Calculated properties

PET-OMAD-S (machine-learned potential) run on Ga2B2N3Sb (space group R3m, No. 160) finished: E_f = -0.12 eV per atom
DFT-HSE06 run on ordered Cd0.5Zn0.5PbO2 (space group Imm2, No. 44) finished: computed band gap = 2.42 eV
PET-OMat-S (machine-learned potential) run on HgMn2GeO6 (space group R3, No. 146) finished: elastic constant C44 = 27.31 GPa, Poisson's ratio νH in the Hill approximation = 0.346, polycrystalline longitudinal sound velocity = 5.254 km s⁻¹, transverse elastic wave velocity in the polycrystal = 2.547 km s⁻¹, Debye temperature (elastic) = 376.9 K
DFT-PBEsol run on Cu4ZnPb (space group P-1, No. 2), with the lattice vectors of Cu4ZnGe (remark: doubtful: it relaxed to a cell whose proportions differ from the given one's by over 8%) finished: D(E) averaged from about 0.2 eV below to about 0.2 eV above EF = 0.253 states/eV per atom
DFT-PBEsol run on Cd5BeSe4Te2 (space group P3m1, No. 156) (remark: without LO-TO splitting) finished: highest phonon wavenumber at q = 0 (without LO–TO splitting) = 511 cm⁻¹
B3LYP run on Li5NBr2 (space group Immm, No. 71) finished: computed band gap = 3.81 eV
PET-MAD-S 1.6 (machine-learned potential) run on Cu2HgGeSe3Te (space group Aem2) finished: E_f = -0.25 eV per atom
PET-OMat-S (machine-learned potential) run on FePdNi6 (space group P4/mmm, No. 123) finished: bulk modulus = 184 GPa
PET-OMAD-S (machine-learned potential) run on ordered Sn0.5Ge0.5InP2 (space group Fmm2, No. 42), biaxial ε∥ = -3%, (001) plane finished: volume = 23.5 Å³ per atom
HISS run on BaSr2Ag4 (space group Immm, No. 71) finished: D(E) averaged from about 0.2 eV below to about 0.2 eV above EF = 0.434 states/eV per atom
DFT-PBEsol run on Ba2DyBiO6 (space group Fm-3m) finished: total magnetic moment per atom = 0.50 Bohr magnetons per atom
DFT-PBEsol run on NiAs-type ZrTe finished: volume = 23.2 Å³ per atom [lab value: volume 22.75 Å³/atom (diffraction)]
SCAN run on Pb3TaHf2O9 (space group P-3m1, No. 164) (remark: doubtful: it includes the strain energy of another functional's geometry) finished: E_f = -2.63 eV per atom
DFT-r2SCAN run on LaAg5Se4 (space group C2/m, No. 12), biaxial ε∥ = +1.6%, (100) plane finished: strain energy Es = 2.035 meV per atom, mean in-plane stress σ∥ (positive = tensile) = 0.855 GPa
r2SCAN+D3(BJ) run on GeBi6Te10 (space group R-3m, No. 166), biaxial ε∥ = -1.2%, (0001) plane finished: a-axis length = 4.314 Å, cell length c = 106.2 Å, mass density = 7.577 g/cm^3, ⟨dNN⟩ = 3.057 Å, minimum first-shell distance around Bi = 3.043 Å, d_max from Bi to its first coordination shell = 3.257 Å [lab value: unstrained GeBi6Te10 (trigonal, R-3m): a = 4.351, c = 101.874 Å (92 K), density 7.769 g/cm³ (from X-ray cell)]
rMS-RPBEl run on VNbFe4 (space group F-43m), on the lattice of VReFe4 (remark: doubtful) finished: D(E) averaged from about 0.2 eV below to about 0.2 eV above EF = 1.043 states/eV per atom, DOS spin polarization near EF = -11.87 %, max. atomic spin moment ms = 1.604 μB